Simulation summary

Q: What does BEEF-vdW give for AuNi₂Y₃ [P4/mmm]?
A: The density of states N(E) averaged over approximately EF ± 0.2 eV is 0.769 states/eV per atom.

Q: What does DFT-r2SCAN give for GaAl4P5 [I-4] (+0.5% biaxial strain in the (110) plane)?
A: The lowest zone-center optical phonon frequency (negative if imaginary) is 142.4 1/cm, the orientationally averaged electronic relative permittivity εr,∞ is 7.714 and the directionally averaged long-wavelength refractive index is 2.777.

Q: What does DFT-PBEsol give for Al5PSb4 [I-4]?
A: The static k value is 13.0.

Task: estimate the DFT-r2SCAN result for Cu3Si [Pm-3m].
Answer: atomic volume 11.6 A^3/atom

Task: estimate the mBEEF result for Br₆CsLiRbRh [P3m1] (+1.5% biaxial strain in the (11-20) plane).
Answer: theoretical energy gap 2.14 eV

Q: What does DFT-HSE06 give for Ga₅InP₃Sb₃ [P3m1]?
A: The lowest zone-center optical phonon frequency (negative if imaginary) is 30.46 1/cm.

Task: estimate the PET-MAD-S 1.6+D3(BJ) (machine-learned potential) result for PS [C2/c] (remark: doubtful: it relaxed to a cell whose proportions differ from the given one's by over 8%; without LO-TO splitting).
Answer: top zone-centre optical mode 458 1/cm

Task: estimate the DFT (LDA) result for Al₃P₄Tl [P3m1].
Answer: c13 41.56 GPa, c33 166.0 GPa, c44 33.09 GPa, isotropic Poisson ratio (VRH) 0.281, aggregate compressional wave velocity VP 5.844 km s⁻¹ and speed of sound (shear waves, polycrystal) 3.224 km s⁻¹

Task: estimate the vdW-DF2 result for NiPd₂Ta [P4/mmm] (-1.2% biaxial strain in the (001) plane).
Answer: density of states N(E) averaged over approximately EF ± 0.2 eV 1.795 states/eV per atom, average Fermi velocity 1.570 10⁵ m/s, electron spin polarization in an energy window around EF 22.88 %, max. atomic spin moment ms 0.268 μB, strain energy per atom 3.287 meV atom⁻¹ and mean in-plane normal stress in the tension-positive convention -2.791 GPa

Task: estimate the r²SCAN+D3(BJ)-ATM result for HfLaNbO₆ [P-31c] (+1% biaxial strain in the (0001) plane).
Answer: strain energy per atom 2.641 meV atom⁻¹ and mean in-plane normal stress in the tension-positive convention 2.965 GPa

Q: What does DFT-HSE06 give for AlAs₃Ga₂ [P3m1] (+3.6% biaxial strain in the (0001) plane)?
A: The lattice parameter a is 4.153 Å, the lattice constant c is 19.54 Å, the calculated density is 4.451 g cm⁻³, the mean NN distance is 2.479 Å, the min. Al–1NN distance is 2.477 Å and the longest Al bond length in the first coordination shell is 2.516 Å.

Q: What does DFT-r2SCAN give for Ba₂O₉Sn₂SrTi [P-3m1]?
A: The orientationally averaged electronic relative permittivity εr,∞ is 4.543, the directionally averaged long-wavelength refractive index is 2.131 and the extraordinary minus ordinary refractive index is -0.015.

Task: estimate the WC result for CuFr₂I₆Mo [Fm-3m] (at 0.5 GPa) (remark: not the ground state).
Answer: total magnetic moment per atom 0.30 μB/atom

Q: What does BLYP give for Hf8Pd [I4/mmm] (remark: doubtful: it includes the strain energy of another functional's geometry)?
A: The E_form is -0.07 eV/atom.

Task: estimate the DFT-PBEsol result for anatase titanium dioxide [I4₁/amd] (-0.75% uniaxial strain along [100]).
Answer: atomic volume 11.3 A^3/atom
When unstrained TiO2 (I41/amd) is measured, the volume is 11.36 Å³/atom (diffraction).

Q: What does DFT-PBEsol give for GaO [Immm]?
A: The atomic volume is 13.4 A^3/atom.

Q: What does SCAN give for Sb₂SrTl₂ [R-3m]?
A: The theoretical energy gap is 0.00 eV.

Task: estimate the DFT-HSE06 result for HfZrAl2 [Amm2] (remark: doubtful: it includes the strain energy of another functional's geometry).
Answer: E_form -0.51 eV/atom

Q: What does DFT-PBEsol give for RbSbSn [R3m]?
A: The isotropic shear modulus μ (Hill approximation) is 14.04 GPa, the Young's modulus E in the Hill approximation is 35.02 GPa, the c11 is 45.33 GPa, the c12 is 14.79 GPa and the c13 is 12.18 GPa.

Task: estimate the DFT-PBEsol result for ordered HfSb₀.₇₅As₀.₂₅Bi [I4mm].
Answer: density of states N(E) averaged over approximately EF ± 0.4 eV 0.322 states/eV per atom, ω_max(Γ) of the simulation cell 176.6 1/cm and mixing energy relative to HfAsBi and HfSbBi in the P4/nmm structure 18.93 meV atom⁻¹

Q: What does DFT-r2SCAN give for ordered Mg₀.₂Cd₀.₂Hg₀.₆Te [R3m]?
A: The lattice parameter a is 4.639 Å, the lattice constant c is 56.50 Å, the calculated density is 6.511 g cm⁻³ and the mean NN distance is 2.831 Å.

Task: estimate the r²SCAN+D3(BJ) result for AlGaInN₄Y [Pm].
Answer: lowest zone-center optical phonon frequency (negative if imaginary) 105.6 1/cm, orientationally averaged electronic relative permittivity εr,∞ 6.076 and directionally averaged long-wavelength refractive index 2.465

Q: What does DFT-r2SCAN give for Ga4Se3S5 [P1] (-1.2% biaxial strain in the (001) plane) (remark: without LO-TO splitting)?
A: The top zone-centre optical mode is 408 1/cm.

Q: What does SevenNet-0 (machine-learned potential) give for Zn2Zr3O8 [C2/m]?
A: The lowest zone-center optical phonon frequency (negative if imaginary) is 79.36 1/cm.

Q: What does HISS give for AgAu₂CsSe₂ [C2/m]?
A: The theoretical minimum direct energy gap is 2.903 eV.

Task: estimate the DD-r²SCANH result for ordered Mg₀.₇₅Zn₀.₂₅O [R-3m] (-1.5% uniaxial strain along [0001]).
Answer: theoretical energy gap 6.87 eV

Task: estimate the SevenNet-0 (machine-learned potential) result for AgCu [P-6m2] (on the lattice of PdAg) (remark: without LO-TO splitting).
Answer: top zone-centre optical mode 157 1/cm

Task: estimate the DFT-r2SCAN result for Ga₂N₅Sc₂Y [R-3m].
Answer: E_form -1.26 eV/atom

Q: What does DFT-PBEsol give for I₄InNaRb₂ [P2/m] (+1.5% biaxial strain in the (100) plane, other dimensions held)?
A: The strain energy per atom is 1.714 meV atom⁻¹ and the mean in-plane normal stress in the tension-positive convention is 0.418 GPa.

Task: estimate the DFT-r2SCAN result for TeAsCl [P3m1].
Answer: hole eff. mass (directional harmonic avg.) 0.857 m0

Task: estimate the DFT-PBEsol result for SiTa [I4₁/amd].
Answer: E_form -0.25 eV/atom

Task: estimate the DFT (LDA) result for Al₄As₄Ga₂NP [Cm].
Answer: atomic volume 19.4 A^3/atom